crystal, space group, case, functional, remark, result, measured
Au4 Br1 O4 P1, "C2/m, no. 12", -, DFT (PBEsol), -, calculated band gap 0.00 eV, -
Mn-Au compound MnAu, "Pm-3m, no. 221", -0.5% [001] uniaxial strain, DFT (PBE), -, "density of states within about 0.4 eV of the Fermi level 0.582 states/eV per atom; largest spin moment on one atom 3.923 μB; energy relative to the unstrained cell 0.018 meV/atom; uniaxial stress, positive in tension -0.090 GPa", "unstrained MnAu (CsCl type, tetragonally distorted at room temperature, P4/mmm): ordered moment = 4.6 μB (for Mn, extrapolated to 0 K)"
WMo3Te8 (tungsten molybdenum telluride), "Pmm2, no. 25", -, rev-vdW-DF2, -, density 8.054 g/cm³; mean distance to the nearest neighbour 2.739 Å; lattice constant a 3.549 Å; lattice constant b 14.10 Å; lattice constant c 6.149 Å; mean distance from the Te site to its 3 nearest neighbours 2.740 Å, -
ZrHfO4 (zirconium hafnium oxide), "P-4m2, no. 115", "+3.6% [110] uniaxial strain, lateral dimensions fixed", DFT (PBE), -, mean distance to the nearest neighbour 2.086 Å; shortest distance from Zr to its first shell of neighbours 2.091 Å; longest distance from Zr to its first shell of neighbours 2.091 Å, -
monoclinic ZrO2, P21/c, -1.5% biaxial strain in the (010) plane, rigid-ion Morse (force field), -, volume 11.6 Å³/atom, "unstrained ZrO2 (P21/c): volume = 11.73 Å³/atom (298 K, diffraction)"
LiMn4Fe3O12, Im-3, -, r2SCAN meta-GGA, -, net moment 0.05 μB/atom, -
Ge1 O7 Si1 Y2, "Cm, no. 8", +0.75% [001] uniaxial strain, DFT (PBE), -, longest distance from Si to its first shell of neighbours 1.659 Å; mean transverse strain -0.252 %, -
TiMoS3Se, P3m1, -, r2SCAN meta-GGA, doubtful, density of states within about 0.2 eV of the Fermi level 0.223 states/eV per atom, -